DFT results

- Ba3Sc2TaO9 (P-3m1), neutral Sc-site vacancy, 30-atom cell: MS-PBEl N(E) within ~0.4 eV of E_F 0.851 states/eV per atom
- LaSiO3F (P-62m): DFT-r2SCAN density 4.687 g/cm3, mean nearest-neighbour distance 1.833 Å, lattice parameter a 7.241 Å, c-axis lattice parameter 5.476 Å, average distance from Si to its 3 nearest neighbors 1.571 Å
- Mg3Cd4S4Se3 (P1): r2SCAN0 calculated largest spacing between adjacent energy levels near the Fermi level 3.393 eV, calculated electronic gap between occupied and empty levels 3.393 eV
- Cs2NbClI5 (I4mm), K substituting for Cs, 12.5% K: r2SCAN+SOC N(E) within ~0.4 eV of E_F 0.733 states/eV per atom
- L12 Pt3Sn (Pm-3m): WC+SOC N(E) within ~0.4 eV of E_F 0.348 states/eV per atom
- TiPt8, (100) surface slab, about 8 Å thick, with Ni for the outermost Pt: DFT-HSE06 magnetization M 0.31 μB per atom
- GaS (R-3m), Cd substituting for Ga, 1 in 14: r2SCAN+rVV10 calculated largest spacing between adjacent energy levels near the Fermi level 1.696 eV, calculated electronic gap between occupied and empty levels 0.000 eV; vs experiment: GaS (3-layer polytype, R-3m): band gap 2.55 eV (film, room-temperature photoluminescence)
- Zr2TiCN2 (P3m1), Sn-for-Zr substitution (next to 3 C and 3 N), 1 in 8: PET-OMat-S (machine-learned potential) substitutional energy 5.97 eV
- titanium aluminium carbide 312 MAX phase, Na-for-Ti substitution (3-fold site), 1 in 24: DFT-HSE06 N(E) within ~0.4 eV of E_F 0.274 states/eV per atom
- MgNi2Si2 (I4/mmm), Ge-for-Si substitution, 1 in 10: HSEsol N(E) within ~0.4 eV of E_F 0.376 states/eV per atom
- PtZnIn, (110) film, about 11 Å thick: HISS (remark: doubtful) N(E) within ~0.2 eV of E_F 0.358 states/eV per atom
- Fr2WBr6, (111) surface slab, about 12 Å thick (on the ordered crystal's own axes), with Cl for the outermost Br: BEEF-vdW work function Φ 3.90 eV
- HfZrTaS6 (P312): r2SCAN+rVV10 N(E) within ~0.4 eV of E_F 0.393 states/eV per atom
- Ba2NiAuAs2 (P-6m2): PBEsol+DMFT highest long-lived on-site d-electron moment in the paramagnetic (PM) phase 0.468 μ_B, instantaneous d-shell moment (maximum over sites) 1.004 μ_B
- SrMg7Al5 (Cm), neutral Mg vacancy (next to 5 Al, 8 Mg and 1 Sr), 26-atom cell: DFT-HSE06 N(E) within ~0.4 eV of E_F 0.358 states/eV per atom
- AgSn5 (Fmmm): DFT-r2SCAN N(E) within ~0.4 eV of E_F 0.423 states/eV per atom
- SnGe2Si4 (P1), As substituting for Sn (next to 1 Ge, 1 Si and 2 Sn), 1 in 4: DFT-r2SCAN N(E) within ~0.4 eV of E_F 0.185 states/eV per atom
- Cu5Sn (F-43m): DFT-HSE06 N(E) within ~0.4 eV of E_F 0.322 states/eV per atom
- LaYPt2 (Amm2), (010) surface, 3.8 Å film: HISS (remark: doubtful: it includes the strain energy of another functional's geometry) E_surf 1.08 J/m2
- AcOBr (P4/nmm), (100) surface, 10.7 Å film: DFT-PBEsol E_surf 0.70 J/m2
- ScTiSi (P4/nmm), V substituting for Ti, 1 in 8: DFT-PBEsol substitutional energy 0.18 eV
- Sr3Al2SnGe (Imm2), (100) surface plane, 4.3 Å film: DFT-PBEsol work function Φ 2.90 eV
- zirconium trisulphide (P2_1/m), 2D sheet, 2 layers: r2SCAN+D3(BJ) cleavage energy 0.38 J/m2
- RuCo3Ni2Cu2 (P-1): vdW-DF2 (remark: doubtful: it includes the strain energy of another functional's geometry) enthalpy of mixing ΔH_mix from the Immm end members RuNi5Cu2 and RuCo5Cu2 7.999 meV atom⁻¹
- CuAlSeTe (I2_12_12_1): DFT-HSE06 lattice parameter a 5.846 Å, b-axis lattice constant 5.877 Å, c-axis lattice parameter 11.49 Å, density 4.998 g/cm3, mean nearest-neighbour distance 2.480 Å, average distance from Al to its 4 nearest neighbors 2.514 Å
- MnSn (P6/mmm), (10-11) surface plane, 4.2 Å film: optB86b-vdW (remark: doubtful: it includes the strain energy of another functional's geometry) E_surf 1.56 J/m2
- Ni4PdAlGa2 (P4/mmm): PBEsol+DMFT calculated band gap E_g 0.00 eV
- HfNiSi3 (Cmmm): DFT (LDA) N(E) within ~0.2 eV of E_F 0.203 states/eV per atom
- distrontium stannate (Pbam), In-for-Sn substitution, 1 in 4: DFT-r2SCAN lattice parameter a 6.110 Å, b-axis lattice constant 10.06 Å, c-axis lattice parameter 3.400 Å, average distance from the impurity site to the 6 nearest atoms 2.215 Å, relative change in volume per atom 0.820 %
- FrCu3S2 (P-3m1), neutral interstitial Cu, 36-atom cell, from the pure elements: r2SCAN+D3(BJ)-ATM (remark: doubtful: it includes the strain energy of another functional's geometry) E_form 2.28 eV
- V3W5 (P4/mmm), neutral W-site vacancy (next to 5 V and 9 W), 32-atom cell: DFT-r2SCAN N(E) within ~0.4 eV of E_F 0.705 states/eV per atom
- Y2CoAl4Ge2 (I4/mmm), (101) surface plane, 8.0 Å film: N12 E_surf 1.71 J/m2